DFT results

Experimentally, Mg2GeSe4 (Pnma) has a band gap of 2.02 eV (orthorhombic, single crystal). Within BEEF-vdW, olivine-type Mg₂GeSe₄ is found to have a calculated minimum direct energy gap of 1.53 eV. Experiment gives BiTeI (P-3m1) a band gap of 0.38 eV. Within PBE0, BiTeI (P3m1) is found to have a calculated minimum direct energy gap of 2.56 eV. Mg₃Sb₂ (P3̄m1) (r2SCAN+rVV10 optimized structure) was studied in DD-r2SCANH with spin-orbit coupling, where its calculated minimum direct energy gap equals 2.03 eV. K₃B₆O₁₀Br (R3m) was studied in PBE+D3, where its calculated minimum direct energy gap equals 5.30 eV. Cd₁₂Ge₁₇B₈O₅₈ (P4̄) (geometry optimized with r2SCAN) was studied in LC-ωPBE, where its calculated minimum direct energy gap equals 9.62 eV. cotunnite-type SrH₂ (Pnma) was studied in RPBE, where its calculated minimum direct energy gap equals 3.97 eV. perovskite GdScO₃ (geometry optimized with r2SCAN) was studied in r2SCAN0, where its calculated minimum direct energy gap equals 7.37 eV. In the lab, NdGaO3 (Pnma) shows a smallest direct gap of 6.29 eV (generalized ellipsometry). NdGaO₃ (Pnma) was studied in r2SCAN+rVV10 (remark: 4f levels left out), where its calculated minimum direct energy gap equals 4.76 eV. spinel-type K₂Hg(CN)₄ was studied in r2SCANh, where its calculated minimum direct energy gap equals 7.31 eV. As measured, MgSiP2 (I-42d) has a band gap of 2.2 eV. Within HSE06, chalcopyrite MgSiP₂ is found to have a calculated minimum direct energy gap of 2.00 eV. In experiments on Se (P3221), the smallest direct gap is 1.95 eV (at an unstated temperature). Within B3LYP, t-Se (remark: it relaxed far from the starting structure) is found to have a calculated minimum direct energy gap of 3.12 eV. Experimentally, Rb(H2SeO3)(HSeO3) (P212121) has an optical gap of 4.84 eV (single crystal, 293 K, optical absorption edge). Rb(H₂SeO₃)(HSeO₃) (P2₁2₁2₁) was studied in B3LYP, where its calculated minimum direct energy gap equals 6.07 eV. Measurements on MgO (Fm-3m) find a band gap of 8.0 eV (probably optical gap). MgO (Fm-3m) (on the r2SCAN structure) was studied in G0W0@PBE, where its calculated minimum direct energy gap equals 7.63 eV. In experiments on Cu2MgSiS4 (Pmn21), the band gap is 3.2 eV (powder, UV/Vis/NIR diffuse reflectance). Within r2SCAN with spin-orbit coupling, wurtzite-stannite Cu₂MgSiS₄ (geometry optimized with r2SCAN) is found to have a calculated minimum direct energy gap of 2.21 eV. Experiment gives PbCl2 (Pnma) a band gap of 4.86 eV (orthorhombic, 5 K, from n=1 and n=2 excitons, assumed hydrogenic, exciton series). Within TASK, cotunnite (PbCl₂) (r2SCAN+rVV10 optimized structure) is found to have a calculated minimum direct energy gap of 5.55 eV. In the lab, LaCuOTe (P4/nmm) shows a band gap of 2.31 eV (P4/nmm, 298 K, bulk). Within PBEsol, LaCuOTe (P4/nmm) is found to have a calculated minimum direct energy gap of 1.07 eV. In the lab, ZnCr2Se4 (Fd-3m) shows an optical gap of 1.28 eV (at room temperature, by optical measurement, on a single crystal). ZnCr₂Se₄ (Fd3̄m) was studied in HSE06+D3 (remark: D3 may have made this false), where its calculated minimum direct energy gap equals 1.20 eV. In experiments on AgAlSe2 (I-42d), the band gap is 2.55 eV (chalcopyrite). chalcopyrite AgAlSe₂ (geometry optimized with r2SCAN) was studied in TASK, where its calculated minimum direct energy gap equals 2.81 eV. Experiment gives AgF (Fm-3m) a smallest direct gap of 4.63 eV (single crystal, direct transition at zone centre). rock-salt AgF (Fm3̄m) (geometry optimized with r2SCAN) was studied in HSE06, where its calculated minimum direct energy gap equals 3.05 eV. When SnS2 (P-3m1) is measured, the smallest direct gap is 2.88 eV (optical measurement). Within r2SCAN0, 2H-SnS₂ is found to have a calculated minimum direct energy gap of 3.72 eV. K₃Ta₂AsSe₁₁ (Cc) (r2SCAN+rVV10 optimized structure) was studied in HSE06, where its calculated minimum direct energy gap equals 2.02 eV. Hg₃AsS₄Cl (P6₃mc) was studied in revPBE (remark: it relaxed far from the starting structure), where its calculated minimum direct energy gap equals 1.99 eV. When As2S3 (phase not stated) is measured, the smallest direct gap is 2.9 eV (single crystal, 10 K, strong direct-transition edge, optical absorption). Within r2SCAN+D3, orpiment (As₂S₃) (P2₁/c) is found to have a calculated minimum direct energy gap of 2.39 eV. Within B3LYP, stannite Cu₂CoSnS₄ is found to have a calculated minimum direct energy gap of 1.84 eV. In the lab, MoSe2 (P63/mmc) shows a smallest direct gap of 1.6 eV (2H). Within G0W0@r2SCAN, 2H-MoSe₂ (P6₃/mmc) (r2SCAN+rVV10 optimized structure) is found to have a calculated minimum direct energy gap of 1.76 eV. monazite-type SmPO₄ was studied in revPBE (remark: 4f levels left out), where its calculated minimum direct energy gap equals 5.78 eV. Measurements on MgTe (P63mc) find a band gap of 3.49 eV (β, wurtzite, direct). wurtzite MgTe (P6₃mc) (r2SCAN+rVV10 optimized structure) was studied in HLE17, where its calculated minimum direct energy gap equals 3.51 eV. In the lab, Sb2S3 (Pnma) shows a smallest direct gap of 1.72 eV (single crystal, direct, optical absorption). stibnite Sb₂S₃ (Pnma) was studied in rVV10, where its calculated minimum direct energy gap equals 1.24 eV. When TlBr (Pm-3m) is measured, the smallest direct gap is 3.02 eV (CsCl structure, 4.2 K, X6+ to X6-). Within G0W0@HSE06, CsCl-type TlBr (r2SCAN+rVV10 optimized structure) is found to have a calculated minimum direct energy gap of 3.39 eV. Within HSE06, CuMnO2 (C2/m) is found to have a calculated minimum direct energy gap of 2.59 eV. RuSe2 (Pa-3) was studied in SCAN, where its calculated minimum direct energy gap equals 0.97 eV. Within HSE06, rhombohedral NdAlO₃ (remark: 4f levels left out) is found to have a calculated minimum direct energy gap of 5.87 eV.